First-principles data

Sr6HfO8 (Fm-3m) by hybrid DFT (HSE06) → calculated bandgap 5.14 eV
Zr₃HfBN₃ (Pm3̄m, #221) by DFT (r2SCAN) → calculated bandgap 0.00 eV
MnMo₃B₄ (Pm, #6) by DFT (r2SCAN) → calculated bandgap 0.00 eV
HgMgTe₂ (I4̄2d, #122) by DD-RSH-CAM with spin-orbit coupling → calculated bandgap 1.73 eV
Bi₄Ga₄CdS (R3m, #160) by r2SCAN+rVV10 → calculated bandgap 0.00 eV
Al₂GeSe (P4̄m2, #115) by hybrid DFT (HSE06) → calculated bandgap 1.20 eV
Sr₄SiP₄ (P4̄3n, #218) by DD-RSH-CAM with spin-orbit coupling → calculated bandgap 2.17 eV
AlMg₂AgTe₄ (Pmn2₁, #31) by DFT (r2SCAN) → calculated bandgap 2.37 eV
Zr₃LiTe₆ (P3̄m1, #164) by rev-vdW-DF2 → calculated bandgap 0.00 eV
Pb3Ga3SbSi2O14 (P321) by hybrid DFT (HSE06) → calculated bandgap 4.20 eV
Ta₆Ca₃O₁₁ (P3̄m1, #164) by DD-RSH-CAM with spin-orbit coupling → calculated bandgap 1.64 eV
InSI (P2₁/c, #14) by hybrid DFT (HSE06) → calculated bandgap 2.94 eV
PbBe₂GeAs₄ (I4̄, #82) by hybrid DFT (HSE06) → calculated bandgap 0.43 eV
Ba3Ir(CN)3 (P63/m) by hybrid DFT (HSE06) → calculated bandgap 1.14 eV
γ-TeO₂ (P2₁2₁2₁, #19) by DD-r2SCANH with spin-orbit coupling → calculated bandgap 4.88 eV; vs measured: TeO2 (α, P41212): optical gap 3.75 eV
V₄Mn₃GdO₁₂ (Im3̄, #204) by r2SCAN+U → calculated bandgap 0.45 eV
BeZn₂BaO₄ (I4̄2m, #121) by DFT (r2SCAN) → calculated bandgap 2.15 eV
BaLi₂GeS₄ (I4̄2m, #121) by hybrid DFT (HSE06) → calculated bandgap 3.25 eV; vs measured: band gap 3.66 eV (powder)
PdY₃O (Cmcm, #63) by DFT (r2SCAN) → calculated bandgap 0.00 eV
C₄N₆ (Cmce, #64) by DD-RSH-CAM → calculated bandgap 5.62 eV
Pt₂BiTe₃ (P3̄m1, #164) by r2SCAN+rVV10 → calculated bandgap 0.00 eV
AlGaZnO₄ (Imma, #74) by DFT (r2SCAN) → calculated bandgap 3.89 eV
LiNbO3-type TaLiO₃ by hybrid DFT (HSE06) → calculated bandgap 5.43 eV; vs measured: band gap 4.6 eV
Be₃ZnSe₄ (P4̄3m, #215) by r2SCAN+rVV10 → calculated bandgap 3.09 eV